copper cadmium germanium sulfide [I-42m, no. 121]
functional: MACE-MPA-0 (machine-learned potential)
volume: 20.3 Å³/atom
experimental value: Cu2CdGeS4 (Pmn21): volume 19.85 Å³/atom (diffraction)

NbMo3S8 [Cm, no. 8]
functional: r²SCAN+D3(BJ)
volume: 18.0 Å³/atom

ordered Ba0.5Sr0.5PtPb3 [Amm2, no. 38]
functional: PET-OMat-S (machine-learned potential)
volume: 30.6 Å³/atom

Ta3AgAu [I4mm, no. 107]
functional: r²SCAN+SOC
volume: 17.5 Å³/atom